In₃Ga₅As₈ (P3m1) was studied in DFT-PBE, where its average volume per atom equals 26.0 Å³/atom.
CaF2-type CoSi₂ (+2.4% uniaxial strain along [111]) was studied in CHGNet 0.3.0 (machine-learned potential), where its average volume per atom equals 12.9 Å³/atom. Experiment gives unstrained CoSi2 (Fm-3m) a volume of 12.87 Å³/atom (diffraction).
Cd₄ZnSeS₄ (Cm) (-1.2% uniaxial strain along [010]) was studied in Stillinger-Weber (force field), where its average volume per atom equals 24.1 Å³/atom.
ZrGeSiN₄ (I2₁2₁2₁) was studied in PET-OMAD-S (machine-learned potential), where its average volume per atom equals 11.1 Å³/atom.